DFT results

When orthorhombic NiV₃P₂ (Pmc2₁, no. 26) is calculated with r²SCAN, the V/N is 12.2 Å³ per atom.

We ran r²SCAN on hexagonal NiMg₂Si (P6₃/mmc, no. 194) and found that its V/N is 15.6 Å³ per atom.

When tetragonal MoRb₂IBr₅ (I4mm, no. 107) is calculated with r2SCAN+U+rVV10, the V/N is 33.6 Å³ per atom.

We ran r2SCAN+rVV10 on monoclinic PbSe₆Br₂ (C2/m, no. 12) and found that its V/N is 30.5 Å³ per atom.

When triclinic Ti₂CrTl₂S₆ (P-1, no. 2) is calculated with r²SCAN, the V/N is 22.2 Å³ per atom.

When orthorhombic HgBaS₂ (Pmc2₁, no. 26) is calculated with r2SCAN+rVV10, the V/N is 27.8 Å³ per atom. As measured, HgBaS2 (Pmc21) has a volume of 27.86 Å³/atom (296 K, diffraction).

We ran r²SCAN on monoclinic Pd₄Sr₄Si₃ (C2/c, no. 15) and found that its V/N is 22.5 Å³ per atom.

When HfZnAl (Imma) is calculated with r²SCAN, the V/N is 16.5 Å³ per atom.

We ran r²SCAN on tetragonal SnLaBa (I4/mmm, no. 139) and found that its V/N is 40.4 Å³ per atom.

We ran r²SCAN on orthorhombic Ta₂CoCaN₄ (Cmcm, no. 63) and found that its V/N is 11.1 Å³ per atom.

When orthorhombic Ag₃RhSr₄ (Pmm2, no. 25) is calculated with r²SCAN, the V/N is 29.9 Å³ per atom.

We ran r2SCAN+U on CuMnF6 (R-3) and found that its V/N is 11.5 Å³ per atom.